{"compound": "tetragonal V2Se5 (vanadium selenide)", "space_group": "I4/mmm", "method": "PBE", "density of states within about 0.2 eV of the Fermi energy [states/eV per atom]": 0.775}
{"compound": "orthorhombic KAuO2 (potassium aurate)", "space_group": "Cmcm", "system": "-2% [001] uniaxial strain", "method": "PBE+D3", "remark": "doubtful: the k-points may have missed a band edge, or a crossing of bands", "m_e* [m₀]": 1.07}
{"compound": "tetragonal intermetallic MnFe2Co3", "space_group": "P4/mmm", "method": "PET-OMat-S (machine-learned potential)", "lowest zone-center optical phonon frequency (negative if imaginary) [cm-1]": 104.3}
{"compound": "cuprite cuprous oxide", "system": "+4.5% [110] uniaxial strain", "method": "PBE+D4", "remark": "without LO-TO splitting", "highest phonon wavenumber at q = 0 (without LO–TO splitting) [cm-1]": 651, "experiment": "unstrained Cu2O (cuprite, Pn-3m): highest zone-centre phonon 605 cm⁻¹ (single crystal, infrared reflectance with Kramers-Kronig transformation)"}
{"compound": "Ag2CuSn", "space_group": "Pm", "method": "PBE", "density of states within about 0.2 eV of the Fermi energy [states/eV per atom]": 0.293}
{"compound": "trigonal As2In6P3Sb", "space_group": "P3m1", "system": "-0.5% isotropic strain within the (0001) plane", "method": "PBEsol", "E(ε) − E(0) [meV per atom]": 0.512, "average in-plane normal stress (+ tensile, − compressive) [GPa]": -0.591}
{"compound": "orthorhombic B3N2P", "space_group": "Imm2", "system": "+1.6% [100] uniaxial strain, lateral dimensions fixed", "method": "PBE", "theoretical VBM–CBM gap [eV]": 1.0}
{"compound": "trigonal barium disilicide", "method": "PBEsol", "density of states within about 0.2 eV of the Fermi energy [states/eV per atom]": 0.335, "average v_F [10⁵ m/s]": 5.512}
{"compound": "monoclinic Sc3AlN4 (scandium aluminum nitride)", "space_group": "P21/m", "system": "-1.2% isotropic strain within the (001) plane", "method": "r2SCAN", "E(ε) − E(0) [meV per atom]": 5.533, "average in-plane normal stress (+ tensile, − compressive) [GPa]": -6.684}
{"compound": "cubic LaB6 (lanthanum hexaboride)", "space_group": "Pm-3m", "system": "under 4 GPa", "method": "PBEsol", "lowest zone-center optical phonon frequency (negative if imaginary) [cm-1]": 194.9}
{"compound": "trigonal Hf2Zr3TiN6 (hafnium zirconium titanium nitride)", "space_group": "P3m1", "system": "-1.2% isotropic strain within the (0001) plane", "method": "PBEsol", "density of states within about 0.4 eV of the Fermi energy [states/eV per atom]": 0.329, "E(ε) − E(0) [meV per atom]": 4.925, "average in-plane normal stress (+ tensile, − compressive) [GPa]": -5.850}
{"compound": "As2SeTe2", "system": "sheet, lattice parameters set to Sb2SeTe2 values", "method": "HSEsol", "conduction band minimum below the vacuum level [eV]": 5.2}
{"compound": "trigonal CaCd2As2 (calcium cadmium arsenide)", "space_group": "P-3m1", "method": "PBEsol", "remark": "without LO-TO splitting", "highest phonon wavenumber at q = 0 (without LO–TO splitting) [cm-1]": 186}
{"compound": "orthorhombic LiPdSi2 (lithium palladium silicide)", "space_group": "Cmcm", "method": "r2SCAN", "remark": "doubtful: it includes the strain energy of another functional's geometry", "formation enthalpy [eV per atom]": -0.3}
{"compound": "LiCrO2", "space_group": "C2/m", "method": "RPBE", "maximum local spin moment [μ_B]": 2.700, "experiment": "LiCrO2 (R-3m): ordered moment 2.68 μB (for Cr, give or take 0.13)"}
{"compound": "monoclinic GeMg2O6Si", "space_group": "Cc", "system": "+3.6% [010] uniaxial strain", "method": "r2SCAN", "unit cell dimension a [Å]": 10.14, "b [Å]": 9.141, "c-axis lattice parameter [Å]": 5.348, "calculated density [g/cm³]": 3.551, "mean distance to the closest neighbouring atom [Å]": 1.744, "shortest Si–X distance (X in the first shell) [Å]": 1.613}
{"compound": "orthorhombic MnNi2V3O9 (manganese nickel vanadium oxide)", "space_group": "Cmc21", "method": "PBE+U", "maximum local spin moment [μ_B]": 3.880}
{"compound": "monoclinic C5Nb6", "method": "PBE", "mean distance d_avg of the 5 nearest atoms from the Nb site [Å]": 2.220}
{"compound": "monoclinic ScGaAl2N4 (scandium gallium aluminum nitride)", "space_group": "Pm", "method": "PBE", "K_0 [GPa]": 169}
{"compound": "CuRu3Al2", "space_group": "P-3m1", "system": "on the lattice of NbRu3Al2", "method": "r2SCAN", "theoretical VBM–CBM gap [eV]": 0.0}
{"compound": "tetragonal Ca2FeO6Sb", "space_group": "P4/mmm", "method": "LAK", "remark": "doubtful: it includes the strain energy of another functional's geometry", "formation enthalpy [eV per atom]": -2.4}
{"compound": "hexagonal InAlO3 (indium aluminum oxide)", "space_group": "P63/mmc", "system": "+0.5% [0001] uniaxial strain", "method": "PBEsol0", "theoretical minimum direct band gap [eV]": 4.957}
{"compound": "cubic Te (tellurium)", "space_group": "Pm-3m", "system": "-0.75% isotropic strain within the (110) plane", "method": "MS2", "volume [A^3/atom]": 31, "experiment": "unstrained Te (P3221): volume 33.77 Å³/atom (diffraction)"}
{"compound": "orthorhombic intermetallic Lu2In3Al3", "space_group": "Pmm2", "method": "PBE", "volume [A^3/atom]": 21}
{"compound": "wurtzite cadmium telluride", "space_group": "P63mc", "method": "HSE06", "theoretical minimum direct band gap [eV]": 1.421, "experiment": "CdTe (P63mc): band gap 1.47 eV (film, UV-Vis absorption)"}
{"compound": "trigonal intermetallic Pd2In3", "space_group": "P-3m1", "method": "LAK", "remark": "doubtful: it includes the strain energy of another functional's geometry", "formation enthalpy [eV per atom]": -0.4, "experiment": "formation enthalpy -276.2 kJ/mol (powder, 320 K, liquid-tin solution calorimetry)"}
{"compound": "rhombohedral CdMgSTe", "space_group": "R3m", "method": "PET-MAD-S 1.6 (machine-learned potential)", "volume [A^3/atom]": 29}
{"compound": "As2Te3 (arsenic telluride)", "system": "sheet, uniaxial strain of -0.75% parallel to the shortest primitive vector", "method": "PBEsol+D3(BJ)", "theoretical minimum direct band gap [eV]": 0.820}
{"compound": "Ni2AgAl2", "space_group": "R-3m", "method": "PBEsol", "remark": "doubtful", "c-axis lattice parameter [Å]": 30.59}
{"compound": "alpha-beryllium oxide", "system": "+2.4% isotropic strain within the (0001) plane", "method": "PBE", "lowest zone-center optical phonon frequency (negative if imaginary) [cm-1]": 332.2, "relative permittivity ε_r (electronic contribution, averaged over directions)": 3.106, "experiment": "unstrained BeO (alpha, P63mc): electronic permittivity 3 (300 K, approximate)"}
{"compound": "tetragonal intermetallic Gd4Ni3Al16", "space_group": "P4/mmm", "method": "PBE+U", "formation enthalpy [eV per atom]": -0.5}
{"compound": "β-gallium(II) sulfide", "method": "HSE06@PBE", "theoretical minimum direct band gap [eV]": 2.691, "experiment": "smallest direct gap 3.05 eV"}